Calculated properties

As measured, unstrained Ta2O5 (Amm2) has a band gap of 4.0 eV (powder, diffuse reflectance). Within vdW-DF-C09, tantalum(V) oxide (space group Pmm2, no. 25) (-0.5% axial strain in the [001] direction) is found to have a calculated lowest direct band-gap energy E_dir of 2.575 eV.
Within DFT (PBE), IrTiSi4 (space group R-3m, no. 166) is found to have a DOS near EF (about ±0.2 eV) of 0.377 states/eV per atom.
Experiment gives unstrained MnPt (P4/mmm) an ordered moment of 4.3 μB (for Mn, neutron diffraction). Within DFT (r2SCAN), L10 MnPt (biaxially strained by +0.5% in the (110) plane) (remark: not the ground state) is found to have a DOS near EF (about ±0.2 eV) of 0.261 states/eV per atom, a Fermi velocity averaged over the Fermi surface of 9.311 10⁵ m/s, a spin polarization around the Fermi energy of -8.33 % and a maximum local spin moment of 4.020 μ_B.
Within DFT (PBEsol), NiRu3Si4 (space group Pm, no. 6) (in the Pt3NiSi4 lattice) is found to have a DOS near EF (about ±0.2 eV) of 0.715 states/eV per atom.
Within GW (G0W0@PBE), K2Be2AsBi (space group P-6m2, no. 187) is found to have a calculated energy band gap of 0.66 eV.
Within SevenNet-l3i5 (machine-learned potential), ordered Ga0.75Al0.25N (space group Cm, no. 8) is found to have a volume of 11.4 A^3/atom.
Mg3PAs (space group Cmme, no. 67) was studied in hybrid DFT (HSE06), where its calculated energy band gap equals 1.14 eV.
Measurements on unstrained ZrO2 (tetragonal, P42/nmc) find a band gap of 5.8 eV. Within GW (G0W0@LDA), tetragonal zirconium oxide (uniaxial ε_[100] = +1.6%, ε⊥ = 0) is found to have a calculated energy band gap of 5.60 eV.
Within HSE06@PBE, Sn4S2SeTe (space group Pm) (-1% biaxial strain in the (001) plane) is found to have a calculated lowest direct band-gap energy E_dir of 1.098 eV.
Within LAK, ordered Sc0.5Ga0.5N (space group R-3m, no. 166) (biaxially strained by -1% in the (0001) plane) is found to have a calculated energy band gap of 2.12 eV.
Within DFT (PBEsol), GaAl3N4 (space group Pm) (+1% biaxial strain in the (010) plane) is found to have a frequency of the lowest Γ-point optical mode (negative values denote imaginary frequencies) of 169.7 1/cm, a mean high-frequency relative permittivity of 4.901 and a directionally averaged long-wavelength refractive index of 2.214.
Al4Ni3Pt (space group P4/mmm, no. 123) (biaxially strained by +1.6% in the (001) plane) was studied in revPBE (remark: doubtful: it includes the strain energy of another functional's geometry), where its strain energy Es equals 0.267 meV/atom.
ordered Si0.5Sn0.5 (space group R-3m, no. 166) was studied in DFT (PBE), where its C33 equals 116.5 GPa, its C44 equals 31.57 GPa, its Poisson's ratio (Voigt–Reuss–Hill average) equals 0.227, its Vickers hardness HV from an empirical formula equals 5.512 GPa, its polycrystalline P-wave velocity equals 4.862 km/s and its aggregate shear-wave velocity VS equals 2.888 km/s.
Sr2ZrRuO6 (space group I4/m) (+2.4% uniaxial strain along [001]) was studied in MACE-MPA-0 (machine-learned potential), where its strain energy Es equals 5.217 meV/atom and its uniaxial stress (tension positive) equals 5.081 GPa.
Experiment gives AlN (P63mc) a band gap of 6.2 eV (wurtzite, 298 K). Within DFT (PBEsol), aluminum nitride is found to have a calculated lowest direct band-gap energy E_dir of 4.113 eV.
Experiment gives Bi (R-3m) a shear modulus of 12 GPa and a Young's modulus of 31.7 GPa (298 K). Within optB88-vdW, simple cubic bismuth is found to have a D(EF) of 0.575 states/eV per atom, a VRH shear modulus G of 18.40 GPa, a Hill-averaged Young's modulus of 48.88 GPa, a C11 of 123.6 GPa, a C12 of 9.27 GPa and a C44 of 6.49 GPa.
TiZr2SSe5 (space group Cm, no. 8) (+2% axial strain in the [010] direction) was studied in r2SCAN+D3(BJ), where its volume equals 24.2 A^3/atom.
Ni3Nb4P8 (space group P-4m2, no. 115) was studied in DFT (PBE), where its E_form equals -0.65 eV atom⁻¹.
ordered Mg0.75Hg0.25Te (space group P-43m, no. 215) (at 2 gigapascals) was studied in DFT (PBEsol), where its calculated energy band gap equals 1.25 eV.
Within DFT (PBEsol), ordered Sn0.5Ge0.5O2 (space group P-42_1m, no. 113) (remark: doubtful) is found to have a static k value of 14.5.
hcp cadmium metal was studied in DFT (PBEsol), where its frequency of the lowest Γ-point optical mode (negative values denote imaginary frequencies) equals 38.44 1/cm.
As measured, BaMn2As2 (I4/mmm) has a = 4.169, c = 13.473 Å (tetragonal ThCr2Si2-type, single crystal, 293 K, single-crystal x-ray diffraction). Within DFT (PBEsol), barium manganese arsenide (space group I4/mmm, no. 139) is found to have a unit-cell parameter a of 4.004 angstrom, a lattice constant c of 13.02 angstrom, a crystal density of 6.317 g/cm³, a mean distance to the closest neighbouring atom of 2.633 angstrom, a minimum first-shell distance around As of 2.446 angstrom and a longest center-to-vertex distance in the As coordination polyhedron of 2.446 angstrom.
Sn3Ni3Ti2Hf (space group Imm2, no. 44) (-0.8% axial strain in the [001] direction) was studied in DFT (PBE), where its directionally averaged hole effective mass (harmonic mean) equals 0.812 m_0, its strain energy Es equals 0.735 meV/atom and its uniaxial stress (tension positive) equals -1.544 GPa.
SrSnSe2 (space group R-3m) was studied in DFT (LDA), where its electron band mass equals 0.20 m_0.